According to PBEsol, orthorhombic Cu2SiSe3 (space group Cmc21, no. 36) has a formation energy per atom of -0.3 eV atom⁻¹.

According to r2SCAN, a neutral La-on-Ir antisite (site 2 of 3) in LaIr2Ge (space group I41/amd) (32-atom cell) has a DOS near EF (about ±0.4 eV) of 0.395 states/eV per atom.

According to r2SCAN, a Sn_Bi center in tetragonal YZrBi (space group I4/mmm, no. 139) (1 in 10) has a substitutional energy of 0.0 eV.

At the PBEsol level, tetragonal Ba2LiAg3Ge4 (space group P-4m2, no. 115) shows an atomic volume of 22 Å³/atom.

At the r2SCAN level, a Bi_Nb center in orthorhombic Ca5NbN4F2 (space group Amm2, no. 38) (1 in 4) shows a substitutional energy of 5.3 eV.

According to PBEsol, a Ge_Nb center in triclinic Nb2O5 (diniobium pentoxide) (space group P-1, no. 2) (1 in 8) (remark: doubtful: it relaxed to a cell whose proportions differ from the given one's by over 8%) has a substitutional energy of 6.0 eV.

Experimentally, undoped LaHfNO2 (Pnma) has a band gap of 3.35 eV. According to HSE06, a C_N center in orthorhombic LaHfNO2 (space group I212121, no. 24) (1 in 6) has a calculated widest DOS gap near the Fermi level EF of 1.167 eV, a calculated highest occupied to lowest unoccupied eigenvalue gap of 1.082 eV, a M_tot per cell of 1 Bohr magnetons and a largest atomic spin magnetic moment of 0.311 Bohr magnetons.

At the RS-DDH level, a Se_I center (site 1 of 2) in monoclinic Na2GaI3 (space group C2/m, no. 12) (1 in 15) shows a calculated widest DOS gap near the Fermi level EF of 2.322 eV, a calculated highest occupied to lowest unoccupied eigenvalue gap of 1.304 eV, a M_tot per cell of 1 Bohr magnetons and a largest atomic spin magnetic moment of 0.177 Bohr magnetons.